DFT results

* GaCu$_5$ (Cmmm), +2% equibiaxial strain in (001): PET-OMat-S (machine-learned potential) volume per atom 12.4 A^3/atom
* Au$_2$PdTi (Pmmn): PBEsol formation enthalpy -0.51 eV atom⁻¹
* CuPt-ordered AlGaAs$_2$: mBEEF calculated minimum direct band gap 1.322 eV
* MgCd4S2Se3 (R3m): PBEsol+D3 volume per atom 26.1 A^3/atom
* B$_7$P$_2$As$_3$Sb$_2$ (R3m), +3.6% equibiaxial strain in (11$\bar{2}$0): PBEsol calculated energy gap 0.00 eV
* Al$_3$P$_2$As (P3m1), pressurized to 3 GPa: r2SCAN ΔV/V -3.211 %
* CaBeAsH (P3m1): MACE-MPA-0 (machine-learned potential) volume per atom 14.8 A^3/atom
* GaPSe$_4$ (P$\bar{4}$2c), pressurized to 1.5 GPa: HSE06+D3 calculated minimum direct band gap 2.383 eV
* Cu$_4$PtCoSc$_6$ (C2/m): r2SCAN electronic DOS in a window of about ±0.4 eV centered on the Fermi energy 0.645 states/eV per atom, highest phonon frequency at q = 0 for the cell used in the calculation 268.8 cm-1, energy relative to the composition-weighted average of Sc$_3$CoCu$_2$ and Sc$_3$PtCu$_2$ in their Cmmm forms 15.33 meV per atom
* MgAg2Te2 (P-3m1): HSE06 volume per atom 25.2 A^3/atom
* ScO2 (P-1): PET-OMAD-S (machine-learned potential) frequency of the lowest Γ-point optical mode (negative values denote imaginary frequencies) 43.37 cm-1
* Pb$_2$HgI$_3$Cl (Cm): HSE06 (remark: doubtful: it relaxed to a cell whose proportions differ from the given one's by over 8%) electron effective mass 0.44 m₀
* NiCa$_2$SbO$_6$ (Fm$\bar{3}$m): PET-OMAD-S (machine-learned potential) modulus of rigidity (Hill average) 63.24 GPa, aggregate Young's modulus Y (VRH) 167.9 GPa, elastic tensor component C$_{11}$ 302.4 GPa, elastic tensor component C$_{12}$ 92.67 GPa, elastic tensor component C$_{44}$ 44.52 GPa, highest phonon frequency at q = 0 for the cell used in the calculation 742.7 cm-1
* RuB$_2$ (Pmmn), [001], [100] shear strain component = +2.25%: r2SCAN mean nearest-neighbour (NN) spacing 1.932 Å, shortest B nearest-neighbour distance 1.819 Å, longest center-to-vertex distance in the B coordination polyhedron 1.892 Å
* AuKNaP (Ama2): PBEsol orientationally averaged effective hole mass (harmonic average) 0.661 m₀
* AlIn$_5$P$_4$Sb$_2$ (P3m1), uniaxial [1$\bar{1}$00] strain of +1.5%: HSE06 calculated energy gap 0.00 eV
* AgNi2VS4 (P-42m), +2.4% uniaxial strain along [110]: MACE-MPA-0 (machine-learned potential) volume per atom 21.2 A^3/atom
* GeO2 (I4/m): r2SCAN volume per atom 11.4 A^3/atom [experiment: GeO2 (P42/mnm): volume 9.26 Å³/atom (diffraction)]
* MnSrCs$_2$I$_2$Br$_4$ (I4/mmm): vdW-DF-cx highest spin magnetic moment among all atomic sites 4.562 μB
* ZrSi2C3 (Imm2): PBEsol modulus of rigidity (Hill average) 58.08 GPa, aggregate Young's modulus Y (VRH) 157.9 GPa, Poisson's ratio (Voigt–Reuss–Hill average) 0.359, longitudinal wave velocity of the polycrystalline aggregate 7.915 km s⁻¹, aggregate shear-wave velocity V$_S$ 3.711 km s⁻¹
* Cu$_3$SrO$_4$ (Cmmm), uniaxial [010] strain of -1%: r2SCAN net spin moment 0.12 μ_B/atom
* CuRh$_2$Ge (Fm$\bar{3}$m): r2SCAN electronic DOS in a window of about ±0.2 eV centered on the Fermi energy 0.371 states/eV per atom, average v$_F$ 5.449 10⁵ m/s, intraband plasma frequency ω$_p$ (isotropic average) 5.338 eV, ρ$_{0λ}$ averaged over transport directions 12.25 10⁻¹⁶ Ω m²
* Ag$_3$Si (C2/m): PBEsol bulk modulus B$_0$ 117 GPa
* Co4Pd (Immm): PBEsol (remark: without LO-TO splitting) highest optical phonon frequency at Γ 256 cm-1